DFT results

compound & symmetry & system & method & remark & result & lab value \\
\hline
HfZr3Mn4Rh4Ge4 & P-43m & - & GGA-PBEsol & - & formation energy -0.50 eV per atom & - \\
orthorhombic intermetallic HfCo₆Ga₅(010) surface & Cmmm & slab thickness = 12.2 Å & PET-OMat-S (machine-learned potential) & - & surface energy 1.37 J/m² & - \\
trigonal Sr₂MgS₃ (strontium magnesium sulfide) & P3̄m1 & neutral missing Sr atom, 24 atoms/cell & GGA-PBEsol & doubtful: the moment doesn't fit the electron count, so bands are partly filled on this k-mesh & calculated widest gap near the Fermi level 2.459 eV; calculated gap between filled and empty levels 0.000 eV & - \\
monoclinic Y₂Se₃ (yttrium(III) selenide) & C2/m & neutral missing Y atom (site 2 of 3), 30-atom supercell, Se-rich conditions & WC & doubtful: it includes the strain energy of another functional's geometry & formation energy 2.98 eV & - \\
triclinic MnSnSe₄ (manganese tin selenide) & P1̄ & - & r2SCAN+rVV10 & - & bulk modulus 34 GPa & - \\
intermetallic Y₃Pt₂AuZn₃ & - & (101̄0) slab, thickness ~13 Å, La replacing the outermost Y atoms & v2-sregTM & - & work function 2.84 eV & - \\
Mg4Pd2Sn5 & P2/m & - & r²SCAN & - & lattice constant a 7.598 Å; lattice constant b 3.336 Å; lattice constant c 9.377 Å & - \\
tetragonal CsRb₃Pd₂H₈ (cesium rubidium palladium hydride) & P4̄ & - & mBEEF & - & mean electron effective mass 1.03 electron masses & - \\
trigonal CsNaHgF₆ (cesium sodium mercury fluoride) & P312 & (112̄0) facet, slab thickness = 5.9 Å & GGA-PBEsol & - & mean distance to the nearest neighbour 2.125 Å; distance between the film's outermost nuclei 5.389 Å; shortest distance between two atoms 1.954 Å & - \\
tetragonal La₂MgSiO₆ & I4/m & Li at the Mg position, sublattice concentration 1/4 & r²SCAN & doubtful: the moment doesn't fit the electron count, so bands are partly filled on this k-mesh & net spin moment of the cell 0.507 μB; largest spin moment on one atom 0.033 μB & - \\
ZrTiW2Si8 & C222 & neutral Si vacancy (next to 5 Si, 2 Ti, 2 W and 1 Zr), 24-atom cell, from the pure elements & GGA-PBEsol & - & formation energy 1.73 eV & - \\
Rh6In3B2Sn2 & P-62m & neutral Rh vacancy, 26-atom cell, from the pure elements & MS-B86bl & doubtful: it includes the strain energy of another functional's geometry & formation energy 1.91 eV & - \\
Ti5NbCN5 & P3m1 & neutral C vacancy, 48-atom cell & GGA-PBEsol & - & density of states within about 0.4 eV of the Fermi level 0.388 states/eV per atom & - \\
hexagonal TiIrGe (titanium iridium germanide) & P6̄m2 & (112̄0) facet, slab thickness = 10.6 Å & r²SCAN & - & mean distance to the nearest neighbour 2.540 Å; distance between the film's outermost nuclei 9.036 Å; shortest distance between two atoms 2.412 Å & - \\
YInGaN3 & - & (100) film, about 11 Å thick (on the ordered crystal's own axes), with P for the outermost N & AM05 & - & electron affinity 5.34 eV & - \\
A15 IrCr₃ & - & - & DFT-LDA & - & density of states within about 0.4 eV of the Fermi level 1.376 states/eV per atom & - \\
CsTe4 & P21/c & - & revM11 & - & calculated widest gap near the Fermi level 5.200 eV; calculated gap between filled and empty levels 5.200 eV & - \\
monoclinic W₂GeSi₃(010) surface & P2₁/m & slab thickness = 9.1 Å & r²SCAN & - & surface energy 2.24 J/m² & - \\
CdSn3Se4 & R-3m & neutral Se vacancy (next to 3 Cd and 3 Sn), 32-atom cell, from the pure elements & r²SCAN & - & formation energy 2.45 eV & - \\
trigonal Rb₂YScS₄ (rubidium yttrium scandium sulfide) & P3̄m1 & (112̄0) facet, slab thickness = 3.9 Å & HSE & - & calculated smallest direct gap 3.873 eV & - \\
Au2AgSn & P4/mmm & - & r2SCAN+SOC & - & density of states within about 0.4 eV of the Fermi level 0.294 states/eV per atom & - \\
pyrochlore V₂Y₂O₇ & - & Li at the vanadium position, sublattice concentration 1/8 & r²SCAN & - & density of states within about 0.4 eV of the Fermi level 0.150 states/eV per atom; spin polarisation near the Fermi level 87.43 %; net spin moment of the cell 4 μB; largest spin moment on one atom 0.844 μB & - \\
Ruddlesden-Popper ZrBa₂O₄ & - & As at the O position (next to 2 Zr), sublattice concentration 1/20 & GGA-PBEsol & doubtful: the cells may be in different spin or electronic states, so their differences needn't come from the stated change & calculated widest gap near the Fermi level 1.487 eV; calculated gap between filled and empty levels 0.450 eV & - \\
rhombohedral TaW₂B₆ (tantalum tungsten boride) & R3̄m & - & HSE & doubtful: it includes the strain energy of another functional's geometry & formation energy -0.29 eV per atom & - \\
tetragonal intermetallic Ti₄Nb₄Zn & I4/mmm & - & HSE & doubtful: it includes the strain energy of another functional's geometry & formation energy 0.00 eV per atom & - \\
monoclinic intermetallic V₂Pd₅(100) surface & C2/c & slab thickness = 12.1 Å & GGA-PBEsol & - & work function 4.48 eV & - \\
tetragonal intermetallic Nb₅Mn₄Ru(110) surface & P4/mmm & slab thickness = 8.6 Å & r²SCAN & doubtful: the cells may be in different spin or electronic states, so their differences needn't come from the stated change & density of states within about 0.2 eV of the Fermi level 0.706 states/eV per atom & - \\
rhombohedral CdZn₃S₄ (cadmium zinc sulfide) & R3m & (112̄0) facet, slab thickness = 3.9 Å & HISS & - & calculated band gap 4.20 eV & Cd0.25Zn0.75S (alloy, P63mc): band gap = 3.2 eV (film, optical absorption) \\
Pt2Pd9Cu & P4/mmm & neutral N interstitial, 48-atom cell, from the pure elements & PET-MAD-S 1.6 (machine-learned potential) & - & formation energy 1.54 eV & - \\
delta-Ni₂Al₃ & P3̄m1 & Fe at the Ni position, sublattice concentration 1/18 & r2SCAN+rVV10 & - & substitution energy 1.67 eV & - \\
tetragonal intermetallic Ca₂Ag₃AlSn₄ & P4̄m2 & neutral missing Ag atom (5-fold site), 30-atom supercell, elemental reference states & optB88-vdW & doubtful: it includes the strain energy of another functional's geometry & formation energy -0.28 eV & - \\
Ta4Rh5In & P4/mmm & - & r²SCAN & - & lattice constant a 2.892 Å; lattice constant c 18.87 Å; density 14.23 g/cm³; mean distance to the nearest neighbour 2.771 Å; shortest distance between two atoms 2.744 Å & - \\